With DFT-PBEsol, we obtain for As1 Mg1 Mn2 N1 (Cmcm, orthorhombic) a calculated band gap Eg of 0.0 eV.
Calculations on Cu1 Ru2 Ta1 (I-4m2, tetragonal) with DFT-PBEsol yield a calculated band gap Eg of 0.0 eV.
Calculations on C1 In1 V1 Zr1 (P-3m1, trigonal) with PBEsol+DMFT yield a calculated band gap Eg of 0.0 eV.
When S2 Ti1 (P-3m1) is measured, the band gap is 0.2 eV (approximate, degenerate semiconductor). Calculations on S2 Ti1 (I4/m, tetragonal) with HISS yield a calculated band gap Eg of 1.4 eV.
With revM11, we obtain for Ba2 La1 Nb1 O6 (I4/m, tetragonal) (-1.6% [100] uniaxial strain) a calculated band gap Eg of 10.2 eV.
As measured, unstrained CuGaO2 (R-3m) has a band gap of 2.55 eV (powder, optical absorption). With r2SCAN50, we obtain for alpha-CuGaO2 (+0.5% equibiaxial strain in (10-10)) a calculated band gap Eg of 5.8 eV.
With DFT-r2SCAN, we obtain for N2 Si1 Zn1 (I-42d, tetragonal) (external pressure of 2.5 GPa) a calculated band gap Eg of 3.8 eV.
Measurements on TiO2 (phase not stated) find a band gap of 3.0 eV (bulk). With mBEEF, we obtain for pyrite-type TiO2 a calculated band gap Eg of 1.9 eV.
In the lab, unstrained WP (B31, Pnma) shows a band gap of 0 eV (a metal, no gap). With DFT-HSE06, we obtain for MnP-type WP (Pnma, orthorhombic) (+2% equibiaxial strain in (010), other strain components zero) a calculated band gap Eg of 0.0 eV.
As measured, VO2 (monoclinic, P21/c) has a band gap of 0.7 eV (low-temperature semiconducting phase). Calculations on rutile VO2 (P42/mnm) with HSE12s (remark: doubtful) yield a calculated band gap Eg of 1.0 eV.
With WC, we obtain for ordered AlP0.25As0.75 (P3m1, trigonal) (at the lattice parameters of Ga4PAs3) a calculated band gap Eg of 1.6 eV.
Calculations on Bi1 Cr1 Cu1 O6 Sc1 (Cm, monoclinic) with PBEsol+SOC yield a calculated band gap Eg of 0.0 eV.
With DFT (LDA), we obtain for Cu2 Hf1 Y1 (P4/mmm, tetragonal) a calculated band gap Eg of 0.0 eV.
Calculations on Ag1 Cs1 O2 (C2/c, monoclinic) (at the lattice parameters of RbAgO2) with DFT-HSE06 yield a calculated band gap Eg of 2.8 eV.
Calculations on stannite Cu2CdSiTe4 (+3% equibiaxial strain in (110), other strain components zero) with DFT-HSE06 yield a calculated band gap Eg of 1.0 eV.
Calculations on Cu1 Mn1 Zn6 (P4/mmm, tetragonal) with HISS yield a calculated band gap Eg of 0.0 eV.